Simulation summary

Formula  Symmetry  System  expt.  Method  Remark  Result
tetragonal ZrWN$_{2}$  P4/mmm  -  -  r²SCAN  -  density of states within about 0.2 eV of the Fermi energy 0.502 states/eV per atom
tetragonal Mn$_{2}$NiZn  P4/mmm  uniaxially strained by -1% along [100]  -  GGA-PBEsol  -  density of states within about 0.2 eV of the Fermi energy 0.722 states/eV per atom; avg. Fermi velocity v$_{F}$ 3.247 10⁵ m/s; spin polarization near E$_{F}$ -45.16 %; maximum local spin moment 3.328 Bohr magnetons; strain-induced change in total energy 0.309 meV/atom; uniaxial stress (tension positive) -0.608 GPa
HfTiO4  Pnc2  -  -  GGA-PBE  -  reciprocal of the direction-averaged inverse hole effective mass 1.504 m₀
L12 Fe$_{3}$Ni  Pm-3m  -  -  GGA-PBEsol  doubtful  spin polarization near E$_{F}$ 15.77 %; maximum local spin moment 1.819 Bohr magnetons
rhombohedral HfSSe  R3m  -  -  GW (G0W0@PBE)  -  calculated E$_{gap}$ 0.8 eV
trigonal ordered In$_{0.75}$Ga$_{0.25}$Te$_{0.25}$Se$_{0.75}$  P3m1  -  -  PET-MAD-S 1.6+D3(BJ) (machine-learned potential)  -  incompressibility 28 GPa
orthorhombic ordered Sn$_{0.75}$Ge$_{0.25}$O$_{2}$  Immm  +1% equibiaxial strain in (100)  -  vdW-DF-C09  -  reciprocal of the direction-averaged inverse hole effective mass 1.418 m₀
hexagonal-diamond Ge  P63/mmc  -  Ge (Fd-3m): volume 22.63 Å³/atom (diffraction)  GGA-PBE  -  mean atomic volume 24 Å³ per atom
Zn5S4Se  I-4m2  +2.4% biaxial strain in the (001) plane, other dimensions held  -  GGA-PBEsol  -  reciprocal of the direction-averaged inverse hole effective mass 0.326 m₀; strain-induced change in total energy 10.42 meV/atom; direction-averaged in-plane stress σ$_{ip}$ (positive for tension) 3.563 GPa
trigonal tin(IV) oxide  P3$_{2}$21  -  SnO2 (P42/mnm): band gap 3.5 eV (n-type electrode)  revPBE+D3(BJ)  -  calculated minimum vertical band gap 1.964 eV
hexagonal TaFe$_{6}$In$_{6}$  P6/mmm  -  -  GGA-PBE  -  mean atomic volume 17 Å³ per atom
Ag2In2Sn  Cm  -1% biaxial strain in the (100) plane  -  GGA-PBEsol  -  mean atomic volume 21 Å³ per atom
InB3N4  P3m1  -  -  GGA-PBE  -  enthalpy of formation -0.2 eV/atom
K2NiF4-type Sr$_{2}$MoO$_{4}$  -  lattice fixed to that of Sr$_{2}$SnO$_{4}$  -  GGA-PBEsol  -  mean nearest-neighbor separation 2.147 Å; avg. NN distance at the Mo site (6 neighbors) 2.034 Å
trigonal ordered Hg$_{0.5}$Zn$_{0.5}$S$_{0.5}$Se$_{0.5}$  P3m1  +1.6% equibiaxial strain in (0001)  -  PET-MAD-S 1.6 (machine-learned potential)  -  lowest optical-branch frequency at the BZ center (negative for an imaginary mode) 19.83 cm-1
hexagonal La$_{2}$SSe$_{2}$  P-6m2  (10-10) in-plane biaxial strain of -1.5%, no out-of-plane cell relaxation  -  GGA-PBE  without LO-TO splitting  top zone-centre optical mode 318 cm-1
hexagonal ScMn$_{4}$O$_{8}$  P6$_{3}$mc  -  -  PBE+U  -  cell parameter a 5.999 Å; lattice constant c 9.514 Å
hexagonal TiMoRu$_{6}$  P-6m2  +1.6% equibiaxial strain in (11-20)  -  LDA (VWN)  -  density of states within about 0.2 eV of the Fermi energy 1.271 states/eV per atom
cubic cobalt monogermanide  -  at a pressure of 5 GPa  CoGe (Ni3Sn4 type, C2/m) at ambient pressure: density 8.24 g/cm³ (pycnometric); CoGe (cubic B20 (FeSi type), P213) at ambient pressure: a = 4.639 Å (300 K, powder x-ray diffraction)  GGA-PBE  -  cell parameter a 4.585 Å; theoretical density 9.064 g/cm3; mean nearest-neighbor separation 2.369 Å; shortest center-to-vertex distance in the Ge coordination polyhedron 2.369 Å; longest Ge bond length in the first coordination shell 2.844 Å; dilatation ΔV/V -2.902 %
tantalum(IV) selenide  -  sheet  -  GGA-PBE  -  density of states within about 0.2 eV of the Fermi energy 0.596 states/eV per atom
Ga3AlB2N6  Cm  -  -  r2SCAN+D3(BJ)  doubtful: the result may have an error that comes from the set-up or the analysis  longest N bond length in the first coordination shell 1.867 Å
tetragonal K$_{2}$TaBiO$_{6}$  P4/mmm  at a pressure of 4 GPa  -  WC  doubtful  density of states within about 0.2 eV of the Fermi energy 0.195 states/eV per atom
YGaO3  R-3c  -  -  SevenNet-l3i5 (machine-learned potential)  -  enthalpy of formation -2.6 eV/atom
monoclinic ordered Al$_{2.5}$In$_{0.5}$GaNAs$_{3}$  Pm  -  -  GFN1-xTB (tight binding)  -  mean atomic volume 19 Å³ per atom